First-principles data

Compound	Symmetry	Functional	Volume [Å³ per atom]	experiment
InS (indium monosulfide)	I4/mcm, tetragonal	r2SCAN+rVV10	25	InS (Pnnm): volume 23.29 Å³/atom (diffraction)
Cu3Co2IrO6	C2/m	r²SCAN	11	-
Zn4In8Se15S	R3m	r²SCAN	25	-
normal spinel ZnV2O4	-	r²SCAN	10	volume 10.62 Å³/atom (diffraction)
RbLaO2	R-3m, rhombohedral	HSE06	20	volume 19.82 Å³/atom (diffraction)
HfTi2CN2	C2/m	r²SCAN	11	-
Ti11IrO24	Pmmm, orthorhombic	r2SCAN+U	10	-
Bi2WO6 (BWO)	Aea2, orthorhombic	HSE06	14	Bi2WO6 (Pca21): volume 13.55 Å³/atom (diffraction)
Ca3GeO4(O2)	Pnma, orthorhombic	r2SCAN+rVV10	13	-
LuSI	Pmmn, orthorhombic	HSE06	37	-
BiW2S4Cl3	P312	r²SCAN	25	-
BaAsO3	P21/c	r²SCAN	19	-
FeInV2O8	C2/m, monoclinic	r2SCAN+U	13	-
Tb2O3 (terbium sesquioxide)	C2/m, monoclinic	r²SCAN	14	volume 14.19 Å³/atom (diffraction)
Nb7VO20	Immm, orthorhombic	r²SCAN	14	-
Mn11ScGe11O33(BO3)	P1, triclinic	HSE06	12	-